Calculated properties

According to PET-OMAD-S (machine-learned potential), orthorhombic GeSb2Se2Te2 in Imm2 has a volume per atom of 28.5 Å3/atom. At the LDA level, orthorhombic Cr2PBr2I in Pmm2 (no spin) shows a volume per atom of 20.3 Å3/atom. At the PET-OMat-S (machine-learned potential) level, tetragonal KCdSb in P4/nmm shows a volume per atom of 33.3 Å3/atom. At the PBE level, rhombohedral Ta3Fe3S8 in R-3m shows a volume per atom of 17.8 Å3/atom. According to SevenNet-0 (machine-learned potential), tetragonal AgPbAs in P42/mmc has a volume per atom of 30.0 Å3/atom. Experimentally, unstrained Y (P63/mmc) has a volume of 33.01 Å³/atom (diffraction). According to r²SCAN, hcp yttrium in P63/mmc (+1.5% uniaxial strain along [11-20]) has a volume per atom of 33.8 Å3/atom. Experiment gives unstrained S (Fddd) a volume of 25.76 Å³/atom (298 K, diffraction). At the r2SCAN+D3(BJ) level, S in P3221 (-0.75% biaxial strain in the (0001) plane) shows a volume per atom of 23.5 Å3/atom. Experiment gives CuGaO2 (R-3m) a volume of 11.32 Å³/atom (diffraction). According to PBEsol, rhombohedral CuGaO2 (copper(I) gallium oxide) in R3m has a volume per atom of 11.8 Å3/atom. In experiments on NbTe2 (C2/m) at ambient pressure, the volume is 26.20 Å³/atom (diffraction). According to PBE+D3(BJ), monoclinic niobium(IV) telluride (at 1.5 GPa) has a volume per atom of 24.4 Å3/atom. As measured, Te (P3121) has a volume of 34.00 Å³/atom (diffraction). According to PBEsol+D4, trigonal Te in P3121 has a volume per atom of 30.9 Å3/atom. At the AM05 level, rhombohedral ordered CdSe0.5Te0.5 in R3m shows a volume per atom of 32.1 Å3/atom. At the PBE level, orthorhombic LaLuAl2O6 in Imm2 shows a volume per atom of 10.6 Å3/atom. As measured, unstrained MoAl5 (P6322) has a volume of 15.43 Å³/atom (diffraction). According to PBEsol, MoAl5 in P6322 (+2% uniaxial strain along [0001]) has a volume per atom of 15.3 Å3/atom. In the lab, MgF2 (P42/mnm) at ambient pressure shows a volume of 10.88 Å³/atom (diffraction). According to PBEsol+D3(BJ), rutile MgF2 in P42/mnm (at 10 GPa) has a volume per atom of 10.0 Å3/atom. At the PBEsol level, cubic RbCu3HfSe4 in P-43m shows a volume per atom of 26.5 Å3/atom. At the rev-vdW-DF2 level, rhombohedral ordered NiAsS1.5Se1.5 in R3 (remark: doubtful: the cell's symmetry or starting geometry may have kept it from a lower structure) shows a volume per atom of 19.4 Å3/atom. At the PBEsol level, tetragonal HfMo3N4 in P4/mmm shows a volume per atom of 10.3 Å3/atom. Experiment gives unstrained NiGe (Pnma) a volume of 13.40 Å³/atom (diffraction). At the PBE level, orthorhombic NiGe in Pnma (+0.75% biaxial strain in the (001) plane) shows a volume per atom of 13.8 Å3/atom. According to RPBE, tetragonal ScZnAlC2 in P-4m2 has a volume per atom of 13.9 Å3/atom. At the r²SCAN level, rhombohedral ordered Ge0.4Sn0.6 in R-3m shows a volume per atom of 30.5 Å3/atom. According to PBE, tetragonal In3AsSb2 in I4/mmm has a volume per atom of 27.3 Å3/atom. According to PBEsol, tetragonal Ti2NbRu3 in P4/mmm has a volume per atom of 14.5 Å3/atom. According to r²SCAN, tetragonal YPd3Ge in P4mm has a volume per atom of 18.2 Å3/atom. In the lab, Ba2OTe (P4/nmm) at ambient pressure shows a volume of 31.49 Å³/atom (200 K, diffraction). According to PBEsol+D3, trigonal Ba2OTe in P3m1 (at 1.5 GPa) has a volume per atom of 35.1 Å3/atom. Experiment gives unstrained CaBr2 (Pnnm) a volume of 32.74 Å³/atom (diffraction). According to PBE, CaCl2-type calcium dibromide (+1% uniaxial strain along [010]) has a volume per atom of 33.7 Å3/atom. At the optB88-vdW level, tetragonal LiYZn4Ge4 in P4mm shows a volume per atom of 19.3 Å3/atom. In experiments on As (R-3m), the volume is 21.52 Å³/atom (299 K, diffraction). At the PBEsol level, cubic As (arsenic) in Pm-3m shows a volume per atom of 19.5 Å3/atom. According to PBEsol, cubic Os3Si in Fm-3m has a volume per atom of 13.7 Å3/atom. At the PBE+D3(BJ) level, tetragonal SnCuO2 in P4mm (remark: doubtful: it relaxed to a cell whose proportions differ from the given one's by over 8%) shows a volume per atom of 15.3 Å3/atom. According to MACE-MPA-0 (machine-learned potential), rhombohedral LaBiRu2O6 in R3 has a volume per atom of 12.7 Å3/atom. At the PET-OMat-S+D3(BJ) (machine-learned potential) level, tetragonal Ga3AsSb2 in I-4m2 (+3% biaxial strain in the (001) plane) shows a volume per atom of 27.6 Å3/atom. At the MACE-MPA-0 (machine-learned potential) level, orthorhombic TaNbO5 in Pmn21 (+1% uniaxial strain along [010]) shows a volume per atom of 14.5 Å3/atom.